Computed values

r²SCAN gives Ga₄LaPt (Cmcm, no. 63) (no spin) a formation energy of -0.74 eV per atom.

r2SCAN+D4 predicts that CCl₃La₄NTe (R3m, no. 160) has a formation energy of -1.70 eV per atom.

r²SCAN predicts that Au₄GdMg₂Y (P4/mmm, no. 123) has a formation energy of -0.78 eV per atom.

r²SCAN gives As₂BrLa₃O₇ (P4₂/mnm, no. 136) a formation energy of -2.83 eV per atom.

GGA-PBE predicts that Li₂CrO₄ (lithium chromate) (I4̄2m, no. 121) has a formation energy of -2.04 eV per atom. As measured, Li2CrO4 (R-3) has a formation enthalpy of -331.9 kcal/mol (298 K).

r²SCAN gives LiNbO₃ (lithium niobate) (C2/m, no. 12) a formation energy of -2.66 eV per atom. In the lab, LiNbO3 (rhombohedral, R3c) shows a formation enthalpy of -1342 kJ/mol, or -2.782 eV/atom (powder, 298 K, oxide melt solution calorimetry with thermochemical cycle).

r²SCAN gives Lu3Pd2Al4 (P-62m) a formation energy of -0.73 eV per atom.

r2SCAN+rVV10 predicts that Ra2IBr3 (Pmn21) has a formation energy of -2.41 eV per atom.

HSEsol predicts that AsCdRb (Cmcm, no. 63) has a formation energy of -0.44 eV per atom.

r2SCAN+rVV10 gives CaF₆NaY (P3, no. 143) a formation energy of -4.14 eV per atom.

r2SCAN+U predicts that HgO₃V (R3̄, no. 148) has a formation energy of -1.68 eV per atom.

GGA-PBE predicts that DyPrRh₂ (Fm3̄m, no. 225) has a formation energy of -0.68 eV per atom.

r2SCAN+U+rVV10 gives As₂MnO₆ (P3̄1m, no. 162) a formation energy of -1.64 eV per atom.

r²SCAN gives bcc TeF6 (Im-3m) a formation energy of -2.17 eV per atom.

r2SCAN+rVV10 predicts that AlPtZn₃ (P2₁3, no. 198) has a formation energy of -0.41 eV per atom.

r²SCAN predicts that LaMgAl (Imma) has a formation energy of -0.35 eV per atom.

r²SCAN predicts that AlNbO₆Ra₂ (Fm3̄m, no. 225) has a formation energy of -3.08 eV per atom.

r2SCAN+rVV10 gives As₂CsLiMn₂ (P4/nmm, no. 129) a formation energy of -0.66 eV per atom.

r²SCAN predicts that Ag₃GdLi₆ (C2/m, no. 12) has a formation energy of -0.11 eV per atom.

HSEsol predicts that Ag₂Na₃Te₁₀Tm₅ (C2/m, no. 12) has a formation energy of -1.29 eV per atom.

GGA-PBE gives K₂P₂Pd (Cmcm, no. 63) a formation energy of -0.55 eV per atom.

r2SCAN+rVV10 gives Al₃Ge₃Rb (Pm3̄n, no. 223) a formation energy of -0.04 eV per atom.

PBE+D3 predicts that SiTe₄ (R3̄m, no. 166) has a formation energy of 0.08 eV per atom.

r²SCAN gives Ag₃NaS₂ (R3̄m, no. 166) a formation energy of -0.45 eV per atom.

r²SCAN predicts that Ba₂Na₂O₅Sn (P4/mmm, no. 123) has a formation energy of -2.13 eV per atom.

GGA-PBE predicts that Fe₂LaRh₂ (I4/mmm, no. 139) has a formation energy of -0.18 eV per atom.

r²SCAN gives CsNaZnO2 (C2/c) a formation energy of -1.50 eV per atom.

r²SCAN gives ClO₄P₂Yb (Pmmm, no. 47) a formation energy of -2.22 eV per atom.

r²SCAN gives O₆RhV₂ (P4₂/mnm, no. 136) a formation energy of -2.10 eV per atom.

r²SCAN predicts that La3SiO (Pm-3m) has a formation energy of -1.49 eV per atom.

r2SCAN+U predicts that Co₂Fe₂O₁₁Sr₄ (Fmmm, no. 69) has a formation energy of -2.15 eV per atom.

r²SCAN gives CrNd₂O₄ (I4/mmm, no. 139) a formation energy of -3.16 eV per atom.